Simulation summary

DFT-PBEsol gives monoclinic Ni2WTaHf2Si6 (Cm, #8) (remark: doubtful: the average over energy may be far from the value at the Fermi level itself, and can even change the other way) an average DOS within approximately ±0.4 eV of the Fermi level of 0.473 states/eV per atom.
DFT (LDA) predicts that monoclinic Pt3MoSe8 (C2/m, #12) has an average DOS within approximately ±0.4 eV of the Fermi level of 0.404 states/eV per atom.
r2SCAN+SOC predicts that trigonal Al3B3Sb4As2 (P3m1, #156) (under biaxial strain of -1.6% in the (0001) plane) has an average DOS within approximately ±0.4 eV of the Fermi level of 0.120 states/eV per atom, a strain energy Es of 5.902 meV/atom and a direction-averaged in-plane stress σip (positive for tension) of -2.656 GPa.
LAK predicts that NiPtAuZn (P4/mmm) (spins ferromagnetic) has an average DOS within approximately ±0.4 eV of the Fermi level of 0.615 states/eV per atom, a spin polarisation in the vicinity of the Fermi level of -58.23 % and a largest on-site spin moment of 0.709 Bohr magnetons.
DFT (LDA) predicts that α-cobalt (P63/mmc, #194) (FM configuration) has an average DOS within approximately ±0.4 eV of the Fermi level of 1.247 states/eV per atom, a spin polarisation in the vicinity of the Fermi level of -8.68 % and a largest on-site spin moment of 1.502 Bohr magnetons. Measurements on Co (P63/mmc) find an ordered moment of 1.71 μB (powder, for Co).
DFT-r2SCAN predicts that monoclinic Co3Fe2Re3 (Pm, #6) (remark: doubtful) has an average DOS within approximately ±0.4 eV of the Fermi level of 0.814 states/eV per atom, a spin polarisation in the vicinity of the Fermi level of -5.64 % and a largest on-site spin moment of 2.931 Bohr magnetons.
DFT-PBEsol gives orthorhombic Ga2ZnBaGe (F222, #22) (ordered variant in I-4m2) an average DOS within approximately ±0.4 eV of the Fermi level of 0.309 states/eV per atom.
DFT-r2SCAN gives monoclinic Al8PtHgGd2Ge4 (C2/m, #12) an average DOS within approximately ±0.4 eV of the Fermi level of 0.218 states/eV per atom, a spin polarisation in the vicinity of the Fermi level of 3.97 % and a largest on-site spin moment of 7.111 Bohr magnetons.